DFT results

compound, symmetry, case, functional, remark, result, expt.
InSb3Te6, -, sheet, GGA-PBEsol, doubtful, electron affinity 4.8 eV, -
YScInN3, Imm2, -, PET-OMat-S (machine-learned potential), without LO-TO splitting, maximum zone-center phonon frequency (no LO-TO splitting) 520 cm⁻¹, -
CuAl2-type CrSb2, I4/mcm, in the ferromagnetic phase, DFT-LDA, -, average DOS within approximately ±0.4 eV of the Fermi level 0.660 states/eV per atom; electron spin polarization in an energy window around EF 20.51 %; largest local magnetic moment (spin contribution) 2.306 μ_B, "CrSb2 (phase not stated): ordered moment = 1.94 μB (for Cr, 4 K, neutron diffraction)"
trigonal Ti4Ga2CN, P-3m1, -, SevenNet-0 (machine-learned potential), -, G_Hill 62.40 GPa; VRH-averaged elastic modulus E 164.4 GPa; C11 238.6 GPa; C12 110.0 GPa; C13 105.7 GPa; C33 230.2 GPa, -
monoclinic WMo3S3Te5, Cm, -, SCAN, -, directionally averaged hole effective mass (harmonic mean) 2.340 mₑ, -
monoclinic WMo3S6Se2, Cm, at 2 GPa, r2SCAN+D3(BJ), -, directionally averaged hole effective mass (harmonic mean) 0.704 mₑ, -
rhombohedral MgSe, R-3m, with the lattice vectors of MnSe, GGA-PBEsol, -, average nearest-neighbor distance 2.652 Å; mean bond length between the Mg site and its 6 nearest neighbours 2.652 Å, -
SnSi5, P3m1, -, rSCAN, doubtful: it includes the strain energy of another functional's geometry, E_form 0.1 eV atom⁻¹, -
monoclinic PtNiGeSi, P2_1, under biaxial strain of +3% in the (100) plane, WC, -, density of states at the Fermi energy 0.450 states/eV per atom, -
monoclinic Ag2P2Te3S3, Cm, -, GGA-PBE, -, V/N 29 Å^3/atom, -
AlB2-type CrB2, -, at 16 GPa, GGA-PBE, -, "average DOS within approximately ±0.2 eV of the Fermi level 0.776 states/eV per atom; Fermi velocity averaged over the Fermi surface 2.808 10⁵ m/s; electron spin polarization in an energy window around EF 53.83 %; largest local magnetic moment (spin contribution) 0.684 μ_B; Drude ħω_p (rms average over x, y and z) 5.611 eV; in-plane Drude plasma frequency 5.219 eV", "CrB2 (hexagonal C32 (AlB2-type), P6/mmm) at ambient pressure: ordered moment = 0.5 μB (single crystal, for Cr, neutron scattering)"
MoAsI, Pnma, +0.5% biaxial strain in the (001) plane, PBE+D3(BJ), -, V/N 22 Å^3/atom, -
rhombohedral NaAg4Bi2, R-3m, -, GGA-PBEsol, -, crystal density 9.121 g/cm³; average nearest-neighbor distance 2.907 Å; a-axis lattice constant 4.718 Å; unit-cell parameter c 24.72 Å; mean bond length between the Bi site and its 10 nearest neighbours 3.094 Å, -
hexagonal Nb5Si3, P6_3/mcm, "(11-20) biaxial strain, ε∥ = -3%, ε⊥ = 0", PET-MAD-S 1.6 (machine-learned potential), -, E_strain 38.87 meV/atom; average in-plane stress (σxx + σyy)/2 (tensile > 0) -13.76 GPa, -
orthorhombic VFe6Co5, Cmmm, -, WC, doubtful: it includes the strain energy of another functional's geometry, E_form 0.0 eV atom⁻¹, -
tetragonal HfZrO4, P4/mmm, -, GGA-PBEsol, -, V/N 11 Å^3/atom, -
Heusler Co2MnSi, -, -, MACE-MPA-0 (machine-learned potential), -, G_Hill 104.9 GPa; VRH-averaged elastic modulus E 266.6 GPa; C11 269.1 GPa; C12 156.8 GPa; C44 159.2 GPa; VRH Poisson's ratio 0.271, -
hexagonal HfNb5N6, P-6m2, with the lattice vectors of HfZr5N6, GGA-PBE, -, average DOS within approximately ±0.4 eV of the Fermi level 0.366 states/eV per atom, -
KLaTi2O6, Amm2, -1% biaxial strain in the (001) plane, GGA-PBEsol, -, longest center-to-vertex distance in the O coordination polyhedron 1.978 Å; εzz (z normal to the (001) plane) 0.698 %, -
orthorhombic RuB4, Pnnm, uniaxial [100] strain of -1.2%, GGA-PBE, -, calculated bandgap 0.0 eV, -
tetragonal La2RuAlO6, P4/mmm, -, r2SCAN+rVV10, doubtful, net magnetization 0.1 μ_B/atom, -
trigonal Ga3Al3As5Sb, P3m1, under biaxial strain of +2% in the (0001) plane, PET-OMat-S (machine-learned potential), without LO-TO splitting, maximum zone-center phonon frequency (no LO-TO splitting) 357 cm⁻¹, -
Sn3GeSi2N8, C2, +1.6% uniaxial strain along [010], HSE06@PBE, -, calculated direct band gap 2.233 eV, -
orthorhombic Hg2TeS, Fmmm, at 4 GPa, GGA-PBEsol, -, V/N 23 Å^3/atom, -